DFT results

r²SCAN predicts that Ta3Nb4VN8 (#8) ((001) plane strained biaxially by -2.4%) has a cell parameter a of 15.84 Å, a cell parameter along the b axis of 2.858 Å, a c lattice constant of 7.682 Å, a density ρ of 10.98 g/cm³, an average nearest-neighbor distance of 2.150 Å and a shortest Ta–neighbor distance in the first coordination shell of 2.143 Å.

GGA-PBEsol predicts that LaNbO4 (P-4m2) (remark: doubtful) has an effective mass of electrons of 0.65 m₀.

r²SCAN+rVV10 predicts that a sheet of InS (on the lattice of InSe) has a conduction band minimum below the vacuum level of 3.70 eV.

GGA-PBEsol gives CoPt3Si4 (I4mm) (remark: doubtful: it includes the strain energy of another functional's geometry) an enthalpy of formation of -0.60 eV per atom.

LDA predicts that LiBiO3 (lithium bismuthate) (#148) (fixed LiNbO3 cell) has a lowest optical phonon frequency at Γ (imaginary shown as negative) of 98.20 cm⁻¹.

PBE+U predicts that Fe6PtO8 (#12) has an enthalpy of formation of -1.28 eV per atom.

LDA gives Zn2SeTe (R3m) a calculated band-gap energy of 0.54 eV. Experiment gives ZnSe0.5Te0.5 (alloy, F-43m) a band gap of 2.12 eV.

GLLB-SC gives zinc-blende aluminum phosphide ((110) plane strained biaxially by +1.6%) (remark: doubtful) an effective mass of electrons of 0.34 m₀.

GGA-PBE gives Mg3PbF8 (Cmmm) (remark: doubtful) a hole conductivity effective mass (directional harmonic mean) of 1.761 m₀.

r²SCAN predicts that ScKO2 (#194) (at a pressure of 1.5 GPa) has a V/N of 15.5 Å³ per atom.

PBE+D3(BJ) predicts that HgO (P3221) (+0.75% uniaxial strain along [1-100]) (remark: doubtful) has an average nearest-neighbor distance of 2.071 Å, a shortest O–neighbor distance in the first coordination shell of 2.071 Å and a maximum distance from O to its first-shell neighbors of 2.071 Å.

GGA-PBE gives La2ScAlO6 (#225) (remark: doubtful: it includes the strain energy of another functional's geometry) an enthalpy of formation of -3.42 eV per atom.

GGA-PBE predicts that Ba2FeNbO6 (barium iron niobate) (#38) has a V/N of 13.9 Å³ per atom.

WC gives NaCrO2 (sodium chromite) (#12) (at a pressure of 4.5 GPa) a maximum spin magnetic moment on a single atom of 2.707 μB.

GGA-PBEsol predicts that La2RuAlO6 (#123) (at a pressure of 16 GPa) has a DOS within ~0.2 eV of EF of 0.328 states/eV per atom.

MACE-MPA-0 (machine-learned potential) gives Ni3Ag3Sn2 (#25) (uniaxial [001] strain of -0.8%) a strain energy of 0.127 meV/atom and a σ_uniaxial (tensile > 0) of -0.315 GPa.

rSCAN predicts that ScAl2InO6 (#146) has an effective mass of electrons of 0.44 m₀.

GGA-PBEsol gives AgCrHfS4 (#10) (uniaxial [100] strain of -0.8%) a magnetic moment of 0.43 μB per atom.

LDA predicts that HP3-silicon disulfide ((001) plane strained biaxially by +0.75%) has a cell parameter a of 5.408 Å, a c lattice constant of 8.574 Å, a density ρ of 2.443 g/cm³, an average nearest-neighbor distance of 2.132 Å, a shortest S–neighbor distance in the first coordination shell of 2.132 Å and a maximum distance from S to its first-shell neighbors of 2.132 Å. In the lab, unstrained SiS2 (I-42d) shows a = 5.42, c = 8.718 Å (X-ray diffraction). In the lab, unstrained SiS2 (orthorhombic, Ibam) shows a density of 2.02 g/cm³.

PET-OMat-S (machine-learned potential) gives Ga3Sb3N4As2 (#8) a lowest optical phonon frequency at Γ (imaginary shown as negative) of 19.72 cm⁻¹.

Stillinger-Weber (force field) predicts that CdTe (P6422) has a lowest optical phonon frequency at Γ (imaginary shown as negative) of 22.38 cm⁻¹.

GGA-PBE predicts that HfMo3N4 (P2/m) (-2% biaxial strain in the (001) plane) has a maximum distance from Mo to its first-shell neighbors of 2.209 Å and an out-of-plane strain normal to (001) of 0.991 %.

GGA-PBEsol gives KLaHfTiO6 (#216) (at a pressure of 6 GPa) a V/N of 12.3 Å³ per atom.

r²SCAN gives In4GaP5 (Imm2) a V/N of 24.6 Å³ per atom.